Calculated properties

At the derived from the RPA on the volume (on r2SCAN's orbitals) level, HfTi3 [P63/mmc] shows a density by the RPA of 7.115 g/cm³. At the r2SCAN+U level, K2NaMnF6 [I4/mmm] shows an energy of formation of -3.0 eV/atom. As measured, CuSiO3 (R-3) has a volume of 15.50 Å³/atom (diffraction). At the r2SCAN+U level, CuSiO3 [Pmma] shows a volume of 12 Å³/atom. According to HSE06, Ca$_3$C$_3$Cl$_2$ [Cmcm, no. 63] has a calculated least direct gap of 2.08 eV. At the r²SCAN level, Pt$_5$Ni$_4$(310) surface [C2/m, no. 12] shows a work function of 5.2 eV. According to r²SCAN, Al$_3$Mn$_4$Ti$_2$(01-11) surface [P-3m1, no. 164] has a surface energy of 1.8 J/m2. At the r²SCAN level, Ga$_2$CuAsS$_2$ [I-4m2, no. 119] shows a net moment of 0.0 μB/atom. According to r²SCAN, Na$_4$B$_2$O$_5$ [C2/c, no. 15] has a net moment of 0.0 μB/atom. At the r²SCAN level, Ca5La3Se8 [R-3m] shows a bulk modulus of 59 GPa. According to PBEsol, orthorhombic rhodium germanide has a bulk modulus of 177 GPa. According to r²SCAN, Al$_5$Co$_6$Mn [Cmmm, no. 65] has a density of 6.58 g/cm³, an energy above competing phases of 16 meV/atom, a cohesive energy of 4.59 eV/atom and a states at Fermi level of 0.37 per eV per atom. According to r2SCAN+rVV10, Sr2HfS4 [Pbca] has a bulk modulus of 64 GPa. According to AFQMC on the volume (with the RPA's size correction), CdAgNaSe$_2$ [P3m1, no. 156] has a volume by AFQMC of 23.83 Å³ per atom and a correction by AFQMC to the volume of -1.5 %. At the r²SCAN level, Al$_2$GaMn [I4/mmm, no. 139] shows a volume of 15 Å³/atom. At the diffusion Monte Carlo on cohesion (with LDA's fixed nodes, against r2SCAN) level, Al2AsP [P-4m2] shows a correction by diffusion Monte Carlo to the cohesive energy of -0.01 eV per atom. At the r2SCAN+rVV10 level, TlLiCl$_2$ [Cmcm, no. 63] shows a density of 4.69 g/cm³, an energy above competing phases of 25 meV/atom and a cohesive energy of 3.29 eV/atom. According to HSE06, LiSi$_2$N$_3$ [Cmc2$_1$, no. 36] has a calculated least direct gap of 6.97 eV. According to r²SCAN, Mn$_4$ZrCaSi$_4$ [P4/mmm, no. 123] has a density of 5.03 g/cm³, an energy above competing phases of 44 meV/atom, a cohesive energy of 4.45 eV/atom and a states at Fermi level of 0.36 per eV per atom. At the r²SCAN level, the rubidium potassium magnesium hydride Rb₂KMg₃H₉ [#166] shows an energy of formation of -0.3 eV/atom. At the r²SCAN level, CoY$_3$O$_6$(110) surface [Cmc2$_1$, no. 36] shows an ionization energy of 4.3 eV. At the r²SCAN level, In$_2$Pt(331) surface [Fm-3m, no. 225] shows a work function of 4.3 eV. At the r²SCAN level, sodium peroxide(11-20) surface [P-62m, no. 189] shows a surface energy of 0.6 J/m2. At the r2SCAN+rVV10 level, La2SnSe5 [Pbam] shows a net moment of 0.0 μB/atom. According to r²SCAN, Mg2NbN3 [P21/c] has an energy of formation of -1.2 eV/atom. At the the RPA on formation and cohesion (on r2SCAN's orbitals) level, PtTc$_3$ [P6$_3$/mmc, no. 194] shows a cohesive energy by the RPA of 6.93 eV per atom and a formation energy by the RPA of -0.334 eV per atom. According to r²SCAN, the (110) surface of YTh2Si2 [P4/mbm] has a surface energy of 1.4 J/m2. At the r2SCAN+DMFT at 600 K level, CrMgBaF$_7$ [P2$_1$/c, no. 14] shows a magnetic ions' share of the states at the poorer edge of that gap of 87 %. According to r2SCAN+U, HfTi2O6 [C2/m] has a bulk modulus of 174 GPa. According to diffusion Monte Carlo on cohesion (with LDA's fixed nodes, against r2SCAN), Ba2CaSeO6 [Fm-3m] has a correction by diffusion Monte Carlo to the cohesive energy of -0.09 eV per atom. In experiments on SnGa2GeS6 (Fdd2), the density is 3.651 g/cm³ (orthorhombic, calculated from X-ray cell). At the r2SCAN+rVV10 level, SnGa$_2$GeS$_6$ [Fdd2, no. 43] shows a density of 3.68 g/cm³, an energy above competing phases of 48 meV/atom and a cohesive energy of 3.80 eV/atom. At the r2SCAN+rVV10 level, FeC2O4·2H2O [C2/c] shows a net moment of 0.0 μB/atom. According to r²SCAN, NbMn6Ge6 [P6/mmm] has a shear modulus of 105 GPa and a Young's modulus of 256 GPa.